Calculated properties

With MACE-MPA-0 (machine-learned potential), we obtain for NiCaCl<sub>4</sub> (space group I4/mcm) a G<sub>H</sub> of 7.02 GPa, a VRH Young's modulus of 19.74 GPa, an elastic constant C<sub>11</sub> of 43.06 GPa, an elastic constant C<sub>12</sub> of 31.74 GPa, an elastic constant C<sub>13</sub> of 24.46 GPa and an elastic constant C<sub>33</sub> of 71.18 GPa.

Calculations on NiCu<sub>2</sub>Co<sub>2</sub> (space group P-1) (P-1 chemical order, 50% hetero-pairs) with DFT-PBEsol yield a D(E) averaged from about 0.4 eV below to about 0.4 eV above E<sub>F</sub> of 1.085 states/eV per atom, a spin polarization P close to the Fermi level of -61.54 %, a maximum atom-resolved spin moment of 1.613 μB and a total-energy difference E − E(ordered C2/m) of 2.378 meV atom⁻¹.

Calculations on CuGd<sub>2</sub>O<sub>4</sub> (space group I4/mmm) (P = 2 GPa) with DFT-PBEsol yield a volume change of -1.280 %.

With HSE06+D3, we obtain for C<sub>7</sub>H<sub>6</sub>P<sub>2</sub> (space group P2<sub>1</sub>) (remark: doubtful) a reciprocal of the direction-averaged inverse hole effective mass of 3.364 m_e.

With SevenNet-0 (machine-learned potential), we obtain for SnZnSe (space group R3m) (remark: doubtful: it relaxed to a cell whose proportions differ from the given one's by over 8%) an elastic constant C<sub>11</sub> of 28.19 GPa, an elastic constant C<sub>12</sub> of 14.75 GPa, an elastic constant C<sub>13</sub> of 11.54 GPa, an elastic constant C<sub>33</sub> of 97.54 GPa and an elastic constant C<sub>44</sub> of -2.15 GPa.

With DFT-PBEsol, we obtain for Sn<sub>2</sub>Ba<sub>3</sub>Ge<sub>2</sub> (space group Immm) a D(E) averaged from about 0.2 eV below to about 0.2 eV above E<sub>F</sub> of 0.572 states/eV per atom.

Calculations on Ni<sub>2</sub>Pt<sub>5</sub>Co<sub>2</sub>Pd (space group P2/m) with DFT-PBEsol yield a polycrystalline P-wave velocity of 4.869 km s⁻¹, a polycrystalline shear wave velocity of 2.516 km s⁻¹ and a Θ<sub>D</sub> (elastic) of 353.9 K.

Calculations on BiInAgCo (space group Pmn2<sub>1</sub>) (-2.25% uniaxial strain parallel to [100]) with DFT-PBEsol yield a D(E) averaged from about 0.2 eV below to about 0.2 eV above E<sub>F</sub> of 0.598 states/eV per atom, a ΔE vs. the undeformed cell of 1.976 meV atom⁻¹ and a uniaxial normal stress (compression negative) of -1.288 GPa.

With DFT (r2SCAN), we obtain for Al<sub>4</sub>Cu<sub>2</sub>Fe (space group R3m) (R3m chemical order, 50% hetero-pairs) (remark: doubtful: the average over energy may be far from the value at the Fermi level itself, and can even change the other way) a D(E) averaged from about 0.4 eV below to about 0.4 eV above E<sub>F</sub> of 0.382 states/eV per atom.

With PET-OMAD-S (machine-learned potential), we obtain for Y2Zn2Pb (space group P4/mbm) an E<sub>form</sub> of -0.47 eV atom⁻¹.

With DFT (LDA), we obtain for Bi<sub>2</sub>NiCoZr<sub>2</sub> (space group P-4m2) a D(E) averaged from about 0.2 eV below to about 0.2 eV above E<sub>F</sub> of 0.513 states/eV per atom.

Calculations on AuBa<sub>2</sub>O<sub>2</sub>F (space group R-3m) with SevenNet-0 (machine-learned potential) yield a cell volume per atom of 23.8 A^3/atom.

With rVV10, we obtain for CHN5O3 (space group Cc) (-2.4% uniaxial strain along [001]) (remark: doubtful) an effective mass of electrons of 8.57 m_e.

With DFT-PBEsol, we obtain for AgCuPt<sub>8</sub> (space group P4/m) a cell volume per atom of 14.8 A^3/atom.

Calculations on CuCsBr<sub>3</sub> (space group P6<sub>3</sub>/mmc) with DFT-PBEsol yield a net spin moment of 0.12 μB/atom.

With HISS+SOC, we obtain for HgPt<sub>2</sub>Ca<sub>2</sub> (space group Immm) (lattice fixed to that of Ca<sub>2</sub>Pt<sub>2</sub>Zn) a calculated E<sub>gap</sub> of 0.00 eV.

Calculations on OsAl2B2 (space group P4/mbm) with hybrid DFT (HSE06) yield an E<sub>form</sub> of -0.31 eV atom⁻¹.

Calculations on MoTiVS<sub>6</sub> (space group P3m1) (lattice fixed to that of WTiMoS<sub>6</sub>) with r2SCAN+rVV10 yield a spin polarization P close to the Fermi level of -21.57 % and a maximum atom-resolved spin moment of 0.996 μB.

With DFT (r2SCAN), we obtain for Ga<sub>2</sub>AgPt<sub>4</sub>Fe (space group P4/mmm) (remark: not the ground state) a net spin moment of 0.46 μB/atom.

With r2SCAN+D3(BJ), we obtain for C<sub>14</sub>H<sub>14</sub>Cl<sub>2</sub>N<sub>2</sub>OZn (space group P-1) (P = 2 GPa) a cell volume per atom of 9.4 A^3/atom. As measured, C14H14Cl2N2OZn (P-1) at ambient pressure has a volume of 11.29 Å³/atom (293 K, diffraction).

With DFT (r2SCAN), we obtain for V<sub>2</sub>Ru<sub>2</sub>CN<sub>3</sub> (space group Cmmm) a D(E) averaged from about 0.2 eV below to about 0.2 eV above E<sub>F</sub> of 0.728 states/eV per atom.

With DFT-PBEsol, we obtain for Al<sub>5</sub>CoTa (space group P4/mmm) an E<sub>form</sub> of -0.31 eV atom⁻¹.

Calculations on AlPtCuRu (space group F-43m) with DFT (LDA) yield a mean magnitude of the group velocity on the Fermi surface of 2.420 10⁵ m/s.

Calculations on SnZrSi<sub>2</sub>O<sub>8</sub> (space group I-4) (biaxial ε<sub>∥</sub> = -1.5%, (001) plane) with MS-B86bl yield an effective mass of electrons of 0.47 m_e.